Simulation summary

MACE-MPA-0 (machine-learned potential) run on C2 Ge2 Pb1 Si3 in Amm2 (remark: doubtful: it relaxed to a cell whose proportions differ from the given one's by over 8%) finished: mean atomic volume = 17.2 Å³/atom
PBE run on wurtzite CdS finished: mean atomic volume = 26.2 Å³/atom; vs experimental value: volume 25.12 Å³/atom (diffraction)
PBEsol run on Mg2CdZnO4 in C2/m finished: mean atomic volume = 10.5 Å³/atom
r²SCAN+D3(BJ) run on Hf1 S2 Se2 Sn1 in P3m1, -0.75% uniaxial strain along [11-20] finished: mean atomic volume = 24.3 Å³/atom